{"compound": "CuAuSn", "space_group": "I4/mmm", "system": "(001) surface, 13.0 Å film", "method": "PBE", "mean nearest-neighbour distance [Å]": 2.746, "height difference between the highest and lowest nuclei in the film [Å]": 10.59, "shortest nearest-neighbor distance [Å]": 2.675}
{"compound": "VTl3Se4", "space_group": "I-43m, cubic", "system": "As_Se center, 1 in 16", "method": "MACE-MPA-0 (machine-learned potential)", "substitutional energy [eV]": 1.58}
{"compound": "(11-20)-oriented AlGaAsSb surface", "space_group": "P3m1, trigonal", "system": "8.3 Å film", "method": "PBE", "remark": "doubtful: it includes the strain energy of another functional's geometry", "surface energy γ [J/m²]": 0.43}
{"compound": "CrZr4N5", "space_group": "Immm, orthorhombic", "system": "V_Zr⁰ center (site 1 of 2), 30-atom cell, from the pure elements", "method": "MACE-MPA-0 (machine-learned potential)", "formation energy E_f [eV]": 2.86}
{"compound": "ZnMgTe2", "space_group": "R3m, rhombohedral", "system": "V_Zn⁰ center (site 1 of 2), 32-atom cell", "method": "r2SCAN", "mean outward NN displacement Δr around the defect [Å]": -0.023, "largest displacement of a host atom [Å]": 0.130}
{"compound": "SnGeSeTe", "space_group": "Pm, monoclinic", "method": "rev-vdW-DF2", "lattice parameter along the a axis [Å]": 4.606, "unit cell dimension b [Å]": 4.168, "cell parameter along the c axis [Å]": 11.58, "mass per unit volume [g/cm^3]": 5.946, "mean nearest-neighbour distance [Å]": 2.733, "conventional unit cell angle β [°]": 90.55}
{"compound": "GeSi7", "space_group": "P2_1/m, monoclinic", "system": "Ga_Si center (site 4 of 7), 1 in 28", "method": "PBEsol", "substitutional energy [eV]": 0.66}
{"compound": "Zn2C", "space_group": "Pnnm, orthorhombic", "system": "Co_Zn center, 1 in 16", "method": "r2SCAN", "remark": "doubtful: it includes the strain energy of another functional's geometry", "substitutional energy [eV]": 0.81}
{"compound": "Hf6O", "space_group": "P-31c, trigonal", "system": "V_O⁰ center, 42-atom cell", "method": "r2SCAN", "mean outward NN displacement Δr around the defect [Å]": -0.006, "largest displacement of a host atom [Å]": 0.013}
{"compound": "GeSSe", "space_group": "P3m1, trigonal", "method": "RPBE+D3", "cell volume per atom [Å³/atom]": 22.1}
{"compound": "(100)-oriented tetragonal LaOCl surface", "space_group": "P4/nmm, tetragonal", "system": "12.4 Å film", "method": "BLYP", "IP [eV]": 5.36}
{"compound": "CoRuSi2", "space_group": "P4/mmm, tetragonal", "method": "PBE", "lattice parameter along the a axis [Å]": 2.903, "cell parameter along the c axis [Å]": 5.570, "mass per unit volume [g/cm^3]": 7.647, "mean nearest-neighbour distance [Å]": 2.456, "shortest nearest-neighbor distance [Å]": 2.431}
{"compound": "(001)-oriented IrNbSi surface", "space_group": "Pnma, orthorhombic", "system": "10.9 Å film", "method": "r2SCAN", "workfunction [eV]": 4.29}
{"compound": "CaF2-type NiSi2", "method": "PBE", "cell volume per atom [Å³/atom]": 13.4, "expt.": "volume = 13.17 Å³/atom (diffraction)"}
{"compound": "TaTe2", "space_group": "P63/mmc", "system": "sheet, 1 layer", "method": "PBE+D3(BJ)", "mean nearest-neighbour distance [Å]": 2.795, "thickness t measured between outermost atomic centres [Å]": 3.679, "lattice parameter along the a axis [Å]": 3.645}
{"compound": "SrPtAs", "space_group": "P63/mmc", "system": "neutral Sr vacancy, 24-atom cell", "method": "PBE", "mean density of states in a window of roughly ±0.4 eV centred on E_F [states/eV per atom]": 0.657}